First-principles data

crystal & symmetry & observed & functional & remark & formation energy from the elements [eV/atom] \\
\hline
TaNbCo₂Al₄ & P4̄m2, No. 115 & - & DFT-HSE06 & doubtful: it includes the strain energy of another functional's geometry & -0.1 \\
Rb2FeO4 & Cmcm & - & DFT-PBEsol & - & -1.5 \\
Cu₄Cd₃GeBi₄ & P4̄3m, No. 215 & - & DFT-PBEsol & - & 0.1 \\
Y₃Mn₂In₃ & P6̄2m, No. 189 & - & DFT-PBEsol & - & -0.2 \\
Sc3Au2Al2Zn2 & Cm & - & vdW-DF3-opt2 & - & -0.6 \\
Co3P2O8 & P-1 & - & DFT (LDA) & doubtful: it includes the strain energy of another functional's geometry & -1.7 \\
ScMn₂ & Fd3̄m, No. 227 & - & DFT (LDA) & doubtful & -0.2 \\
PtAg₃Ga₄ & R3, No. 146 & - & DFT (LDA) & doubtful: it includes the strain energy of another functional's geometry & -0.2 \\
Ta₃W₂Ru₃ & Imm2, No. 44 & - & PET-OMat-S (machine-learned potential) & - & 0.0 \\
NaSb & P2₁/c, No. 14 & formation enthalpy = -15.8 kcal/mol (monoclinic, 298 K) & DFT-PBEsol & - & -0.3 \\
Pt3Al & Pmmn & Pt3Al (P4/mbm): formation enthalpy = -280 kJ/mol (quoted from the de Boer 1988 and Pretorius 1991 compilations) & DFT-r2SCAN & - & -0.6 \\
Mn3Sn & Pm-3m & - & PET-OMat-S (machine-learned potential) & not the ground state & 0.1 \\